Calculated properties

1. monoclinic Mn$_{2}$SiF$_{8}$ (C2/m, monoclinic): HSE06 calculated least direct gap 6.19 eV
2. orthorhombic Cs$_{2}$P$_{2}$S$_{6}$ (Immm, orthorhombic): HSE06 calculated least direct gap 2.93 eV, calculated band gap with spin-orbit coupling 2.91 eV
3. Na2TlPuCl8 (P2/m): HSE06 calculated least direct gap 1.97 eV
4. Rb3LiSe2 (Ibam): HSE06 calculated least direct gap 2.75 eV, calculated band gap with spin-orbit coupling 2.61 eV
5. triclinic C$_{13}$H$_{10}$O$_{3}$S$_{4}$ (P$\bar{1}$, triclinic): HSE06 calculated least direct gap 1.30 eV, calculated band gap with spin-orbit coupling 1.25 eV
6. tetragonal InPS$_{4}$ (I$\bar{4}$, tetragonal): GW (G0W0@r²SCAN) calculated least direct gap 4.12 eV, quasiparticle weight at valence top 0.76, quasiparticle weight at conduction bottom 0.79, calculated band gap with spin-orbit coupling 3.95 eV, calculated least direct gap with spin-orbit coupling 4.13 eV [expt.: band gap 3.44 eV]
7. CoHfF6 (R-3m): HSE06 calculated least direct gap 5.23 eV, calculated band gap with spin-orbit coupling 5.14 eV
8. monoclinic Cs$_{2}$Zn$_{4}$V$_{4}$O$_{15}$ (C2/c, monoclinic): HSE06 calculated least direct gap 4.90 eV, calculated band gap with spin-orbit coupling 4.90 eV